When FeF3 (R-3c) is measured, the volume is 12.98 Å³/atom (diffraction). We ran DFT (PBEsol) on rhombohedral FeF3 (#167) (remark: not the ground state) and found that its volume is 12.7 Å³/atom. We ran DFT (PBEsol) on triclinic LiZrC4 (#2) and found that its volume is 11.6 Å³/atom. We ran SevenNet-0 (machine-learned potential) on tetragonal HfTi2N3 (#139) and found that its volume is 10.4 Å³/atom. When AlInGa6Sb8 (F-43m) (+1% biaxial strain in the (110) plane) is calculated with PET-OMat-S (machine-learned potential), the volume is 31.3 Å³/atom. We ran PBE+D3(BJ) on orthorhombic Sn3ZnO4 (#25) (Pmm2 ordered phase, 35% dissimilar pairs) and found that its volume is 17.4 Å³/atom. When monoclinic HfNb2CN2 (#12) is calculated with PET-OMat-S (machine-learned potential), the volume is 11.5 Å³/atom. When Pd2IrNiGe2 (P-6m2) is calculated with DFT (PBEsol), the volume is 13.9 Å³/atom. We ran PET-OMat-S (machine-learned potential) on trigonal MnNiAsBr (#156) (16 GPa) and found that its volume is 14.7 Å³/atom. When Ti2N2ClBr (Pmm2) is calculated with PET-OMat-S+D3(BJ) (machine-learned potential), the volume is 17.2 Å³/atom. We ran DFT (PBEsol) on LuB6 (Pm-3m) and found that its volume is 9.6 Å³/atom. When trigonal Mg2Cd4S5Se (#156) is calculated with PET-OMat-S (machine-learned potential), the volume is 25.8 Å³/atom. When orthorhombic CuZnO2 (#51) is calculated with DFT (LDA), the volume is 11.5 Å³/atom. When orthorhombic W2Mo (#69) (+1.5% [100] uniaxial strain) is calculated with PET-OMat-S (machine-learned potential), the volume is 16.2 Å³/atom. Measurements on GaN (P63mc) find a volume of 11.52 Å³/atom (diffraction). We ran PET-OMat-S (machine-learned potential) on GaN and found that its volume is 11.8 Å³/atom. When monoclinic RuCo2NiSi8 (#12) (9 GPa) is calculated with DFT (PBEsol), the volume is 12.7 Å³/atom. We ran SCAN on Au4InSb (F-43m) and found that its volume is 20.1 Å³/atom.